PBEsol gives GaMnNi2 (I4/mmm) (+1.5% [100] uniaxial strain) a unit cell dimension c of 6.589 Å, a density of 8.629 g/cm3, a ⟨d_NN⟩ of 2.488 Å, a shortest bond length from Ni to its first coordination sphere of 2.487 Å, a distance from nickel to the furthest atom in its first coordination sphere of 2.659 Å and an average Poisson strain of -0.525 %. In the lab, unstrained GaMnNi2 (L2_1, Fm-3m) shows a density of 8.14 g/cm³ (powder, X-ray density from cell with a = 5.823 A, X-ray diffraction). In the lab, unstrained GaMnNi2 (non-modulated tetragonal martensite, I4/mmm) shows a = 3.852, c = 6.58 Å. MACE-MPA-0 (machine-learned potential) predicts that MnTiSr2O6 (Fm-3m) ((001) biaxial strain, ε = -2.4%) has a strain energy per atom of 10.52 meV/atom and a half-trace of the in-plane stress tensor (compression negative) of -6.446 GPa. PET-MAD-S 1.6 (machine-learned potential) predicts that ordered In1.5Al1.5NSb2 (P3m1) has an atomic volume of 25.0 Å^3/atom. PBEsol gives theta-TaN (P-6m2) (+1.2% biaxial strain in the (0001) plane) a unit-cell parameter a of 2.959 Å, a unit cell dimension c of 2.858 Å, a density of 14.94 g/cm3, a ⟨d_NN⟩ of 2.227 Å, a shortest bond length from Ta to its first coordination sphere of 2.227 Å and a distance from tantalum to the furthest atom in its first coordination sphere of 2.227 Å. In experiments on unstrained TaN (B_h, P-6m2), a = 2.936, c = 2.885 Å. In experiments on unstrained TaN (phase not stated), the density is 14.4 g/cm³. GFN1-xTB (tight binding) predicts that spinel Si3N4 has an atomic volume of 9.0 Å^3/atom. As measured, Si3N4 (P63/m) has a volume of 10.39 Å³/atom (150 K, diffraction). PET-OMAD-S (machine-learned potential) predicts that Zn2La (Imma) ((001) biaxial strain, ε = +1.6%) (remark: doubtful: it relaxed to a cell whose proportions differ from the given one's by over 8%) has an atomic volume of 20.6 Å^3/atom. As measured, unstrained Zn2La (Imma) has a volume of 23.00 Å³/atom (diffraction). rev-vdW-DF2 gives ScYN2 (P4/mmm) an atomic volume of 13.1 Å^3/atom. PBEsol gives AlYN2 (Ima2) (remark: doubtful: it includes the strain energy of another functional's geometry) a configurational energy (R3m ordering taken as zero) of -18.23 meV/atom. PBE predicts that CoAl2 (P-3m1) has a unit-cell parameter a of 2.785 Å, a unit cell dimension c of 6.116 Å, a density of 4.565 g/cm3 and a ⟨d_NN⟩ of 2.456 Å. HSE06@PBE gives BiSbO4 (Cmmm) (+2.4% [001] uniaxial strain) a calculated minimum vertical band gap of 3.077 eV. PBE predicts that Al3In2CuO8 (Cm) ((001) biaxial strain, ε = +0.8%) has an atomic volume of 11.5 Å^3/atom. PBE+D3(BJ) predicts that PtSnS4 (P2/m) ((100) biaxial strain, ε = +1%) has a strain energy per atom of 2.121 meV/atom and a half-trace of the in-plane stress tensor (compression negative) of 1.700 GPa.